DFT results

## Pb2SSe (Fd-3m)
PET-MAD-S 1.6 (machine-learned potential) results
polycrystalline transverse sound velocity: 1.781 km s⁻¹
Debye temperature ΘD from the average sound velocity: 194.6 K

## Pb2SeTe (P3m1)
PBEsol results
softest optical mode frequency at q = 0 (negative if unstable): 28.57 cm-1

## Ba2SI2 (Ibam, #72), uniaxially strained by -1.5% along [010]
PBE results
cell volume per atom: 46.0 Å^3/atom

## Janus SnSSe, ε_biax = -0.75% in the (0001) plane
LDA results
remark: doubtful
reciprocal of the direction-averaged inverse hole effective mass: 0.844 m0

## HfTaC2 (P4/mmm), at 15 GPa
PBE results
electronic DOS in a window of about ±0.2 eV centered on the Fermi energy: 0.261 states/eV per atom

## RuV6Ge (Pm-3, #200)
PBE results
electronic DOS in a window of about ±0.2 eV centered on the Fermi energy: 0.923 states/eV per atom

## Si2CO6 (C2, #5)
GW (G₀W₀@PBE) results
calculated Eg (direct): 9.394 eV

## ReTlS4 (I4_1/amd, #141)
PBE results
electron band mass: 0.75 m0

## ZrSSe (P2_1/m, #11)
PBE+D3(BJ) results
calculated energy band gap: 0.32 eV
lab value: ZrSSe (alloy, P-3m1): band gap = 1.32 eV (optical absorption)

## Fe3Co (R-3m)
r2SCAN results
calculated energy band gap: 0.00 eV

## Pt3PdGe4 (Pm, #6), using the Ni3PdGe4 cell parameters
PBE results
electronic DOS in a window of about ±0.2 eV centered on the Fermi energy: 0.239 states/eV per atom

## TiHfSrBaO6 (F-43m, #216), ε_biax = -2.4% in the (001) plane
PBEsol results
D_calc: 7.133 g/cc
mean NN distance: 2.118 Å
shortest Sr–neighbor distance in the first coordination shell: 2.788 Å
distance from strontium to the furthest atom in its first coordination sphere: 2.844 Å
strain perpendicular to the (001) plane: 1.455 %

## Fe2AsBr (R-3m, #166)
PET-OMat-S (machine-learned potential) results
E_form: 0.12 eV atom⁻¹

## orthorhombic perovskite calcium ruthenium trioxide, uniaxially strained by +0.8% along [100]
CHGNet 0.3.0 (machine-learned potential) results
cell volume per atom: 11.7 Å^3/atom
lab value: unstrained CaRuO3 (Pnma): volume = 11.29 Å³/atom (diffraction)

## Zr2SrBaO6 (Amm2, #38)
PBE+U results
remark: doubtful
reciprocal of the direction-averaged inverse hole effective mass: 1.323 m0

## AlGa3N2Sb2 (Cmm2, #35)
PBEsol results
D_calc: 5.731 g/cc
mean NN distance: 2.130 Å
unit-cell edge length a: 6.395 Å
unit-cell parameter b: 8.039 Å
unit-cell edge length c: 5.723 Å
mean Sb-site bond distance (CN = 4): 2.725 Å

## GeO2 (germanium dioxide) (I4_1/amd, #141)
GW (G₀W₀@PBE) results
calculated energy band gap: 4.56 eV
lab value: GeO2 (rutile, P42/mnm): band gap = 4.68 eV (10 K, optical absorption)

## Zr3N2O3 (Cmc2_1, #36), ε_biax = -1% in the (100) plane
PBEsol results
calculated Eg (direct): 2.748 eV

## AlGaSb2 (R3m, #160), ε_biax = +1.2% in the (0001) plane
PET-OMAD-S (machine-learned potential) results
softest optical mode frequency at q = 0 (negative if unstable): 48.78 cm-1

## TiSi2O6 (C222, #21), ε_biax = -2% in the (001) plane
PBE results
unit-cell edge length a: 5.075 Å
unit-cell parameter b: 9.303 Å
unit-cell edge length c: 5.999 Å
D_calc: 2.345 g/cc
mean NN distance: 1.645 Å
shortest Ti–neighbor distance in the first coordination shell: 1.809 Å

## RuAl (ruthenium aluminide) (P-6m2, #187)
rSCAN results
E_form: -0.51 eV atom⁻¹
lab value: RuAl (Pm-3m): formation enthalpy = -120 kJ/mol

## AgPdAl2 (Fm-3m)
PBE results
E_form: -0.44 eV atom⁻¹

## Ti2Sc2O7 (C2/m, #12), ε_biax = -0.75% in the (010) plane
PBE results
remark: doubtful
reciprocal of the direction-averaged inverse hole effective mass: 1.321 m0

## ScF3 (Pm-3m)
PBE results
softest optical mode frequency at q = 0 (negative if unstable): 125.4 cm-1

## GeSi2P4 (P2_1/m, #11), ε_biax = -2.4% in the (100) plane
PBEsol results
cell volume per atom: 21.6 Å^3/atom

## SrSiS2F2 (Pmn21)
rev-vdW-DF2 results
E_form: -2.07 eV atom⁻¹

## Ag2Na3 (P4/mmm, #123)
r2SCAN+D3(BJ) results
calculated energy band gap: 0.00 eV

## InScN2 (Pna21)
PET-OMAD-S (machine-learned potential) results
Voigt–Reuss–Hill shear modulus: 42.47 GPa
modulus of elasticity (Hill average): 115.5 GPa
relative energy E_rel (reference: P3m1 structure): -1.74 meV per atom
ν_VRH: 0.359
longitudinal sound velocity vl (polycrystalline): 6.057 km s⁻¹
polycrystalline transverse sound velocity: 2.838 km s⁻¹

## NaBiF6 (R-3)
PBEsol results
cell volume per atom: 16.5 Å^3/atom
lab value: volume = 16.36 Å³/atom (diffraction)

## Ge4SSeTe2 (C2/m), at 1 GPa
PET-OMat-S (machine-learned potential) results
cell volume per atom: 23.8 Å^3/atom

## ZrHfC2 (R-3m, #166), ε_biax = +1% in the (0001) plane
PET-MAD-S 1.6 (machine-learned potential) results
softest optical mode frequency at q = 0 (negative if unstable): 135.7 cm-1

## CdI2-type hafnium diselenide, ε_biax = -1.6% in the (0001) plane
B3PW91 results
calculated Eg (direct): 2.393 eV
lab value: unstrained HfSe2 (1T, P-3m1): smallest direct gap = 2.02 eV (reflectivity)